Benchmark for CeHg (Pm-3m)

### Lattice constant a
| source | value | notes |
|---|---|---|
| PBEsol | 3.746 Å | calculated |
| expt. | 3.808 Å | diffraction |
| expt. | 3.815 Å | CsCl type, 298 K |

### Volume
| source | value | notes |
|---|---|---|
| PET-OMat-S (machine-learned potential) | 30.27 Å³/atom | calculated |
| PBEsol | 26.28 Å³/atom | calculated |
| SOGGA | 25.85 Å³/atom | calculated |
| r2SCAN | 27.59 Å³/atom | calculated |
| MACE-MPA-0 (machine-learned potential) | 28.22 Å³/atom | calculated |
| expt. | 27.61 Å³/atom | diffraction |